DFT results

BEEF-vdW predicts that Sc3Tl2InTe6 (space group C2/m) has an energy of formation of -0.91 eV per atom.

DFT (PBEsol) gives the barium scandium selenide BaScSe₂ (space group R3̄m) a density of states within about 0.2 eV of the Fermi level of 0.477 states/eV per atom, a mean Fermi velocity of 4.985 10⁵ m/s, a shear modulus (Hill average) of 35.38 GPa, a Young's modulus (Hill average) of 89.06 GPa, an elastic constant C11 of 98.33 GPa and an elastic constant C12 of 28.71 GPa.

DFT (PBEsol) gives 2-manganese tetraphosphide (+1% biaxial strain in the (010) plane) a volume of 14.4 Å³ per atom. As measured, unstrained MnP4 (P-1) has a volume of 14.61 Å³/atom (diffraction).

HSEsol gives NiSnF6 (space group R-3) (at 2.5 GPa) a lowest optical phonon at the zone centre (negative if imaginary) of 149.3 cm⁻¹.

r2SCAN meta-GGA gives In2O3 (space group P31c) (remark: without LO-TO splitting) a top optical phonon of 653 cm⁻¹. In experiments on In2O3 (cubic bixbyite, Ia-3), the highest zone-centre phonon is 636.2 cm⁻¹ (single crystal, 10 K, Raman spectroscopy).

PET-OMat-S (machine-learned potential) predicts that Re2CoZn (space group P4mm) (remark: without LO-TO splitting) has a top optical phonon of 221 cm⁻¹.

DFT (PBEsol) gives BeCdSi2As4 (space group I-4) a mean electron mass of 0.24 electron masses.

MS-B86bl gives L12 TiCo₃ (space group Pm3̄m) (+2.4% biaxial strain in the (110) plane) (remark: doubtful) a theoretical band gap of 0.00 eV.

DFT (PBEsol) gives ZnIn₂GeO₆ (space group R3) an energy of formation of -1.61 eV per atom.

vdW-DF-cx predicts that the lead cadmium tin selenide PbCdSn₂Se₄ (space group C2/m) (+3% biaxial strain in the (010) plane) has a theoretical band gap of 0.36 eV.

MS-B86bl predicts that Cs₆H₄IBr (space group C2/m) has a mean electron mass of 0.54 electron masses.

r2SCAN meta-GGA predicts that the scandium aluminum gallium oxide Sc₄Al₃GaO₁₂ (space group P1̄) has a volume of 9.5 Å³ per atom.

r2SCAN meta-GGA predicts that Ge3Pb6C (space group R3m) has a density of states within about 0.2 eV of the Fermi level of 0.238 states/eV per atom.

DFT (PBEsol) gives B₂NP (space group R3m) (+1.5% biaxial strain in the (0001) plane, other dimensions held) an energy relative to the unstrained cell of 6.345 meV/atom and a mean in-plane stress, positive in tension of 7.656 GPa.

DFT (PBEsol) predicts that Hf₂N₂Se (space group P6₃/mmc) (+1.5% biaxial strain in the (0001) plane, other dimensions held) (remark: without LO-TO splitting) has a top optical phonon of 626 cm⁻¹.

AM05 gives TaVGe₂Si₂ (space group Amm2) (remark: doubtful: it includes the strain energy of another functional's geometry) an energy of formation of -0.35 eV per atom.

TPSSh gives the lanthanum gold sulfide LaAuS₂ (space group Pnnm) a theoretical band gap of 2.29 eV.

DFT-LDA gives the Sr-Zn compound SrZn₅ (space group P6/mmm) (remark: without LO-TO splitting) a top optical phonon of 252 cm⁻¹.

DFT (PBEsol) gives the magnesium zinc mercury telluride MgZn₂Hg₂Te₅ (space group Imm2) a mean electron mass of 0.04 electron masses.

BEEF-vdW gives Mg₄HgS₂Se₃ (space group R3m) (+2.4% shear strain between [11-20] and [0001]) a theoretical band gap of 0.85 eV.

r2SCAN+D3(BJ) gives RbLiZnSe2 (space group I-4m2) a theoretical smallest direct gap of 2.552 eV.

r2SCAN meta-GGA gives dinickel silicide (space group Fm3̄m) a density of states within about 0.2 eV of the Fermi level of 0.664 states/eV per atom, a mean Fermi velocity of 4.373 10⁵ m/s, a Drude plasma energy (mean over directions) of 6.421 eV and a resistivity times mean free path, ρλ (mean over directions) of 6.838 10⁻¹⁶ Ω m². When Ni2Si (Pnma) is measured, the plasma energy is 2.4 eV (optical).

WC gives the Pt-Cd compound PtCd₃ (space group P4/mmm) (on the lattice of PtAu3) (remark: doubtful) a mean Fermi velocity of 8.689 10⁵ m/s.

r2SCAN meta-GGA gives the calcium gallium aluminum sulfide CaGaAlS₄ (space group Cmcm) an energy of formation of -1.45 eV per atom.